DFT results

| Crystal | Space group | System | Method | Calculated band gap [eV] | expt. |
|---|---|---|---|---|---|
| Bi1 In3 Se3 Te3 | - | two-dimensional structure | LDA | 0.17 | - |
| Ba2 In1 O6 V1 | #123 | - | WC | 0.00 | - |
| Bi1 Br6 Cs2 Tl1 | #225 | - | HSE06@PBE | 2.24 | - |
| Cl6 W1 | #229 | ε$_{biax}$ = -0.5% in the (001) plane | HSE06 | 2.57 | - |
| Cd2 Mg1 Se4 Zn1 | #6 | - | HSE06@PBE | 1.81 | - |
| Mo1 O6 W1 | #25 | - | HSE06@PBE | 1.84 | - |
| Bi1 O6 Sc3 | #155 | R3-type order, 38% pairs of dissimilar atoms | PBE | 3.23 | - |
| Hf3ZrO8 | P-4m2 | +0.8% biaxial strain in the (100) plane | PBE0@PBE | 7.07 | - |
| otavite (CdCO$_{3}$) | #167 | ε$_{biax}$ = +3% in the (0001) plane | HSE06@PBE | 4.41 | - |
| Si2 Ta1 Ti1 | #6 | - | r2SCAN | 0.00 | - |
| As2 Te3 | - | two-dimensional structure, biaxial in-plane strain ε = +0.8% | LDA+SOC | 0.46 | - |
| GaN | P63/mmc | at 1.5 GPa | HSE06@PBE | 2.55 | GaN (P63mc) at ambient pressure: band gap 3.39 eV (bulk) |
| Pt1 Te2 | - | two-dimensional structure, biaxial in-plane strain ε = +2% | HSE06@PBE | 1.15 | - |
| Cd3 Mn1 O4 | #123 | - | PBE+U | 0.00 | - |
| Ba2 In1 Nb1 O6 | #123 | - | HSE06@PBE | 1.99 | - |
| cubic SrTiO$_{3}$ | - | - | HSE06 | 3.16 | band gap 3.25 eV (cubic perovskite) |
| La1 Lu2 O6 Y1 | #6 | - | revPBE | 3.60 | - |
| Mg2 O6 P1 Y1 | #9 | - | PBE0 | 6.05 | - |
| TaRuAgCo | Pmmm | - | LDA | 0.00 | - |
| thortveitite-type In$_{2}$Ge$_{2}$O$_{7}$ | - | - | TPSS | 2.24 | band gap 4.43 eV |
| Se3 Te1 Zn4 | #156 | - | HSE06@PBE | 1.35 | - |
| Al1 B1 N2 | #160 | - | HSE06 | 4.46 | - |
| SnSb7 | R3m | +1% uniaxial strain along [11-20], other dimensions held | LDA | 0.00 | - |
| B2 C2 Cu1 In1 | #164 | - | PBEsol | 0.00 | - |
| S2 Sn5 Te3 | #139 | - | HSEsol | 0.00 | - |
| S5 Se3 Sn4 | #156 | under biaxial strain of +3% in the (0001) plane, other dimensions fixed | GLLB-SC | 1.17 | unstrained SnS1.25Se0.75 (alloy, P-3m1): optical gap 1.71 eV (300 K, piezoreflectance) |
| Nb1 O8 Si2 Y1 | #82 | ε$_{biax}$ = -1.2% in the (001) plane | PBE | 2.81 | - |
| CaZrPd4P4 | C2/m | - | PW91 | 0.00 | - |
| Ge1 Si11 | #5 | applied [100]–[010] shear of +0.75% | HSE06@PBE | 1.10 | - |
| Ga4 S1 Se1 Te2 | #156 | P3m1-type order, 12% pairs of dissimilar atoms | HSEsol | 0.92 | - |
| Al4 As1 P2 Sb1 | #8 | keeping the Ga$_{4}$P$_{2}$AsSb lattice | HSE06 | 1.32 | - |
| Hf1 Nb1 O4 | #115 | uniaxial strain ε = -3.6% along [110] | RPBE | 0.00 | - |